C3H6KNO5 (P21/c): theory against experiment

Volume: experiment: 9.95 Å³/atom (100 K, diffraction) | calculated: r2SCAN+rVV10 9.66 Å³/atom